Simulation summary

crystal & space group & system & method & remark & result & measured \\
\hline
HgB2TiO6 & R-3 & - & DFT-PBEsol & - & lattice constant a 4.844 Å; lattice constant c 15.35 Å; density 5.848 g/cm³; mean distance to the nearest neighbour 1.538 Å; shortest distance from B to its first shell of neighbours 1.379 Å; longest distance from B to its first shell of neighbours 1.379 Å & - \\
Bi2BrICl4 & - & two-dimensional (2D) nanosheet, in-plane strain: +1.5%, biaxial & GLLB-SC & - & hole mass (harmonic mean over directions) 4.302 m_e & - \\
trigonal V2W2SeTe7 & P3m1 & - & rev-vdW-DF2 & - & volume 25 Å³ per atom & - \\
B2 CuPd & Pm-3m & - & rVV10 & - & volume 14 Å³ per atom & volume 13.34 Å³/atom (diffraction) \\
tetragonal intermetallic CoCu2 & I4/mmm & - & DFT (LDA) & - & magnetic moment 0.5 μB per atom & - \\
CsCl-type TiCu & - & - & revPBE & - & density of states within about 0.2 eV of the Fermi level 0.741 states/eV per atom; mean Fermi velocity 3.119 10⁵ m/s; spin polarisation near the Fermi level -4.00 %; largest spin moment on one atom 0.521 μB & - \\
monoclinic NbWCN & Pm & - & DFT (LDA) & - & volume 11 Å³ per atom & - \\
CaSn & Cmcm & +2% uniaxial strain along [001] & TPSS & - & density of states within about 0.2 eV of the Fermi level 0.502 states/eV per atom & - \\
trigonal AlGa3N3Sb & P3m1 & - & DFT (LDA) & doubtful & density of states within about 0.2 eV of the Fermi level 0.127 states/eV per atom & - \\
monoclinic sodium gold sulfide (NaAu3S2) & C2/m & - & DFT-r2SCAN & - & theoretical smallest direct gap 1.505 eV & - \\
orthorhombic AlB5N6 & Amm2 & under 3 GPa & rev-vdW-DF2 & - & longest distance from N to its first shell of neighbours 1.537 Å; change in volume -6.751 % & - \\
tetragonal strontium lead titanium oxide (Sr2PbTiO6) & P4/mmm & - & DFT-r2SCAN & - & theoretical smallest direct gap 2.081 eV & - \\
HgZn3S2Se2 & Cm & - & HSE06@PBE & - & theoretical smallest direct gap 1.398 eV & - \\
trigonal platinum(IV) sulfide & P-3m1 & - & PET-OMAD-S (machine-learned potential) & doubtful: it includes the strain energy of another functional's geometry & formation energy -0.4 eV per atom & formation enthalpy -26 kcal/mol (298 K) \\
CsCdF2I & Pmmm & -1% biaxial strain in the (001) plane & DFT-PBE & - & lattice constant a 4.052 Å; lattice constant b 4.388 Å; lattice constant c 15.43 Å; density 4.967 g/cm³; mean distance to the nearest neighbour 2.650 Å; shortest distance from F to its first shell of neighbours 2.259 Å & - \\
monoclinic Ga2In6Te3Se5 & Pm & under biaxial strain of +2% in the (001) plane & MACE-MPA-0+D3(BJ) (machine-learned potential) & - & volume 31 Å³ per atom & - \\
Cr2SnO5 & Cmc21 & - & PBE+U & - & formation energy -2.0 eV per atom & - \\
trigonal InBSb2 & P3m1 & under 1.5 GPa & DFT-PBEsol & - & lattice constant a 3.991 Å; lattice constant c 7.121 Å; density 6.239 g/cm³; mean distance to the nearest neighbour 2.408 Å; shortest distance from Sb to its first shell of neighbours 2.263 Å; longest distance from Sb to its first shell of neighbours 2.396 Å & - \\
tetragonal barium strontium zirconium oxide (BaSrZr2O6) & P4/mmm & under uniaxial strain of +1.6% in the [001] direction & DFT-PBEsol & - & electron effective mass 0.48 electron masses & - \\
tetragonal sodium mercury oxide (Na2HgO2) & I4/mmm & under biaxial strain of +1.6% in the (001) plane & DFT-PBE & - & lattice constant a 3.523 Å; lattice constant c 13.45 Å; density 5.541 g/cm³; mean distance to the nearest neighbour 2.143 Å; shortest distance from Hg to its first shell of neighbours 2.009 Å; longest distance from Hg to its first shell of neighbours 2.009 Å & unstrained Na2HgO2 (I4/mmm): a = 3.42 Å \\
NaMgSb & P4/nmm & - & DFT-r2SCAN & - & density 3.412 g/cm³; mean distance to the nearest neighbour 2.985 Å; lattice constant a 4.642 Å; lattice constant c 7.637 Å; mean distance from the Sb site to its 9 nearest neighbours 3.164 Å & a = 4.653 Å \\
α-elemental tin & Fd-3m & - & DFT-PBEsol & - & bulk modulus 42 GPa & bulk modulus 42.5 GPa (semiconducting form) \\
Ti2GeSi3 & P2/c & - & DFT-r2SCAN & - & shortest distance from Ti to its first shell of neighbours 2.564 Å; longest distance from Ti to its first shell of neighbours 3.239 Å & - \\
rhombohedral cesium cadmium phosphide (CsCd4P3) & R-3m & - & PBE0 & - & theoretical smallest direct gap 1.233 eV & - \\